Au3CuNi2Sn6 (No. 162), (11-20) slab, film 10.7 angstroms in thickness
functional: DFT-r2SCAN
electron work function: 4.47 eV

La2MgPt3Zn4 (No. 115), neutral La_Zn (site 2 of 3), 30-atom cell, μi = μi(pure element)
functional: DFT-HSE06
remark: doubtful: it includes the strain energy of another functional's geometry
formation energy E_f: 0.79 eV

SnSSe (F-43m), (001) surface, 10.6 Å film
functional: DFT-HSE06
γ_surf: 0.27 J/m2

BiCd4Pd4 (No. 12)
functional: DFT-PBEsol
electronic density of states near the Fermi level (within about 0.4 eV): 0.377 states/eV per atom

Cl2KTl (No. 160), Eu_K, 1 of 7 replaced
functional: DFT-PBEsol
ΔE_sub: -0.39 eV

HgZnS2 (Pm), neutral Zn-on-Hg antisite (site 3 of 3), 24-atom cell, from the pure elements
functional: PET-OMAD-S (machine-learned potential)
formation energy E_f: -1.32 eV

W2MoCo3 (Pmm2), (110) surface, 6.4 Å film
functional: SOGGA
electronic density of states near the Fermi level (within about 0.2 eV): 1.307 states/eV per atom

BaLaSi2 (No. 63), (100) slab, film 4.6 angstroms in thickness
functional: r²SCAN+rVV10
remark: doubtful
electronic density of states near the Fermi level (within about 0.2 eV): 0.786 states/eV per atom

Pt2Cu3 (C2/m), Zn substituting for Pt, 1 in 12
functional: r²SCAN+rVV10
electronic density of states near the Fermi level (within about 0.4 eV): 0.494 states/eV per atom

Al2GaLaPd, (100) film, t_film ≈ 9 Å, surface ∥ parent {100}_tet, Si replacing the outermost Al
functional: DFT-r2SCAN
electron work function: 3.83 eV

HfPdAgIn (F-43m), (110) surface, 9.3 Å film
functional: DFT-r2SCAN
mean distance to the closest neighbouring atom: 2.763 Å
slab thickness between the outermost nuclei: 7.913 Å
shortest interatomic distance: 2.685 Å

Al4Cu4S4Se3Te (No. 1)
functional: r²SCAN-L
remark: doubtful: it includes the strain energy of another functional's geometry
formation energy from the elements: -0.77 eV per atom

MgMoN2 (P63/mmc), Pt substituting for Mg, 1 in 8
functional: r²SCAN+D3(BJ)-ATM
computed largest energy gap near the Fermi level: 0.376 eV
computed HOMO-LUMO gap: 0.000 eV

SrPt2ZnIn (I-4m2), Hg substituting for Zn, 1 in 5
functional: DFT-r2SCAN
electronic density of states near the Fermi level (within about 0.4 eV): 0.414 states/eV per atom

FeGeMn2, (110) film, approx. thickness 8 Å, Re instead of the outermost Mn
functional: DFT-r2SCAN
computed band gap Eg: 0.00 eV

La2CoPtO6 (P21/c)
functional: DFT-r2SCAN
VRH shear modulus G: 50.00 GPa
modulus of elasticity (Hill average): 136.7 GPa
largest local magnetic moment (spin contribution): 2.550 μB
Poisson's ratio from the Hill-averaged bulk and shear moduli: 0.367
longitudinal sound velocity vl (polycrystalline): 5.353 km/s
polycrystalline shear wave velocity: 2.454 km/s
experiment: ordered moment 2.8 μB (monoclinic double perovskite, for Co, 12 K, neutron powder diffraction)

Mg2NbPd3 (No. 123), (110) slab, film 10.3 angstroms in thickness
functional: DFT-r2SCAN
electron work function: 4.13 eV

As5Ca8P (No. 82), Si_As (site 1 of 2), 1 of 10 replaced
functional: DFT (LDA)
electronic density of states near the Fermi level (within about 0.4 eV): 0.506 states/eV per atom

C7Ge (No. 8)
functional: AM05
electron effective mass m*: 0.41 m_0

Co3IrNb4Pb4 (No. 215)
functional: LDA (VWN)
remark: doubtful: it includes the strain energy of another functional's geometry
NbIrPb–NbCoPb mixing energy (F-43m endmembers as reference): 15.49 meV per atom

BeCd2O3 (No. 36), (110) slab, film 5.0 angstroms in thickness
functional: DFT-PBEsol
conduction band minimum below the vacuum level: 4.27 eV

AlFeHfPt (No. 216), Ga_Al, 1 of 8 replaced
functional: DFT-r2SCAN
ΔE_sub: 0.57 eV

ScPdAuAg (I-4m2), (100) surface, 4.0 Å film
functional: DFT-HSE06
electron work function: 4.36 eV

jacobsite (Fe2MnO4), Pt_Fe, 1 of 8 replaced
functional: PBEsol+DMFT
highest long-lived on-site d-electron moment in the paramagnetic (PM) phase: 4.813 μB
highest instantaneous on-site magnetic moment of the d electrons: 4.832 μB